We ran DFT-r2SCAN on the (10-10) Ba3Ir2Ga surface (space group P6_3/mmc, hexagonal) and found that its work function is 1.90 eV. We ran HSE06+D3 on ScOBr (space group Pmmn, orthorhombic) and found that its formation energy from the elements is -3.00 eV/atom. We ran our DFT code (PBE) with saddles on Zr-doped Cu (0.22% Zr, grain size d = 60 nm, Σ5(310) GBs) and found that its solvent diffusion activation energy in the segregant-covered boundary is 1.35 eV, its solute concentration in the grain interior is 0.029 at%, its ΔE (segregation) is -1.63 eV and its log10 lifetime (h) is 6.33. When 10^19 cm⁻³ Si in AlGaN with 30% Al, grown at 750 °C and Δμ(N) = −1 eV is calculated with VASP (PBEsol, Makov-Payne), the common logarithm of the number of conduction electrons per cubic centimetre is 19.00 and the donor supersaturation is -0.128 eV. When the (1 0 0) ScNi4Sn surface (space group F-43m, cubic) is calculated with RPBE, the E_ads(O) from RPBE is -0.73 eV. When ZrPtAu (space group Cmcm, orthorhombic) is calculated with DFT-r2SCAN, the ρ is 14.82 g/cm3, the signed distance to the hull of all other phases (positive above) is -50 meV/atom, the cohesive energy (E_coh) is 5.91 eV/atom and the N(EF) is 0.33 per eV per atom. When AcPdBiSb (space group P4/nmm, tetragonal) is calculated with DFT-r2SCAN, the net magnetization is 0.00 μB/atom. We ran r²SCAN+rVV10 on TlSc2InS4 (space group P-6m2) and found that its ρ is 4.93 g/cm3, its signed distance to the hull of all other phases (positive above) is 36 meV/atom and its cohesive energy (E_coh) is 4.76 eV/atom. When Ho3Pt3In3H (space group P-6) is calculated with DFT-r2SCAN, the formation energy from the elements is -1.05 eV/atom. When Ti7N8 (space group Cmmm, orthorhombic) is calculated with DFT-r2SCAN, the net magnetization is 0.00 μB/atom. When C14 Laves phase EuMg2 is calculated with the free ion's multiplets, the effective magnetic moment of the free f ion at room temperature is 7.9 μ_B. We ran VASP (PBEsol with hybrid band edges) on SnO, doped with 10^17.5 cm⁻³ Na, grown at 400 °C with anion share 1 (remark: in holes, at the solubility limit) and found that its log10 of the maximum achievable doping in cm⁻³ is 18.15. We ran HSE06, with the vacuum from r²SCAN+rVV10 on the (1 1 0) chalcopyrite CuAlTe2 surface and found that its HSE06-calculated ionization energy (IE) is 5.42 eV and its HSE06 electron affinity is 3.16 eV. When monoclinic NaN3 is calculated with r²SCAN+rVV10, the computed E_gap is 4.53 eV. When KSrFe4P4 (space group Cmmm, orthorhombic) is calculated with DFT-r2SCAN, the formation energy from the elements is -0.63 eV/atom. When BaBe3O4 (space group P6_322, hexagonal) is calculated with G0W0@r²SCAN, the minimum direct G0W0 band gap (r2SCAN starting point) is 6.90 eV and the offset of the smallest direct gap above the band gap in G0W0 starting from r2SCAN is 0.18 eV. We ran DFT-r2SCAN on LuZrF7 (space group P-42_1m, tetragonal) and found that its net magnetization is 0.00 μB/atom. We ran our DFT code (PBEsol) on MoS2: monolayer MoS2 with 1 Cl and 1 H added, and 1 S removed, structure 8ea67e and found that its energy relative to the starting structure is -1.25 eV. We ran DFT-r2SCAN on DyMnSi (space group Pnma, orthorhombic) (remark: 4f moments left out) and found that its maximum local magnetic moment is 3.62 μ_B, its saturation magnetic polarisation Js is 0.00 T, its magnitude of the spin polarization at the Fermi level is 0.0 % and its energy change from FM to the most stable non-FM ordering is -132 meV per magnetic atom. In the lab, it shows an ordered moment of 9.1 μB (for Dy, 2 K, powder neutron diffraction). When Zr2BBr2 (space group R-3m, rhombohedral) is calculated with rev-vdW-DF2, the ρ is 5.60 g/cm3, the signed distance to the hull of all other phases (positive above) is -52 meV/atom and the N(EF) is 0.27 per eV per atom. We ran DFT-r2SCAN on Zr2Ga3Sn (space group Pmma) and found that its formation energy from the elements is -0.54 eV/atom. We ran our DFT code (PBEsol) on AlN: AlN with 1 Sc and 2 H added, and 1 Al removed, in charge state +2, structure 8a1606 and found that its energy relative to the starting structure is -0.04 eV. When Li3LaBi2 (space group P-3m1) is calculated with r²SCAN+rVV10, the net magnetization is 0.00 μB/atom. We ran r²SCAN+rVV10 on the (01-12) α-Ta2C surface and found that its surface formation energy is 3.47 J m-2. We ran Quantum ESPRESSO (PBE) on a 2H-Si layer 20 µm thick doped at 4×10¹⁵ cm⁻³ and found that its breakdown voltage is 97.8 V, its critical breakdown field is 0.347 MV/cm, its electron drift velocity under breakdown conditions is 0.775 10⁷ cm/s and its hole-initiated impact ionisation threshold (Eth,h) is 2.03 eV. When K2NaAlP2 (space group Ibam, orthorhombic) is calculated with mBJ, the computed minimum direct gap minus fundamental gap with the modified Becke–Johnson potential is 0.26 eV. We ran r²SCAN+rVV10 on Cs3Sc2I9 (space group P6_3/mmc, hexagonal) and found that its formation energy from the elements is -1.63 eV/atom. We ran DFT-PBE on BaCa4Sb3 (space group P-31m, trigonal) and found that its net magnetization is 0.00 μB/atom. We ran DFT-r2SCAN on Hf7N8 (space group R-3m, rhombohedral) and found that its net magnetization is 0.00 μB/atom. We ran DFT-r2SCAN on Rh6Ir4Ge (space group C2/m, monoclinic) and found that its net magnetization is 0.00 μB/atom. We ran optB86b-vdW on AuPS4 (space group C2) and found that its computed ΔE (lowest direct gap − fundamental gap, free-standing 1L) is 0.25 eV, its monolayer ionization potential is 6.26 eV, its vacuum potential step across an isolated monolayer is 0.00 eV, its computed bulk-to-monolayer band-gap widening is 0.44 eV and its net sheet magnetisation of a free-standing layer is 0 μB per nm². We ran r²SCAN+rVV10 on SrOsO5 (space group P4/nmm, tetragonal) and found that its ρ is 5.68 g/cm3 and its cohesive energy (E_coh) is 5.25 eV/atom.